DFT results

C28H16S2 (space group P2_1/c), at 1.5 GPa by r2SCAN+D3(BJ) → length of lattice vector a 12.02 Å, b-axis length 4.555 Å, cell length c 16.11 Å, D_calc 1.655 g/cm3, mean nearest-neighbor separation 1.191 Å, shortest S–X distance (X in the first shell) 1.739 Å [expt.: C28H16S2 (P21/c): a = 12.339, b = 4.748, c = 16.949 Å (single crystal, 113 K, single-crystal X-ray diffraction, on the paper's own axes)]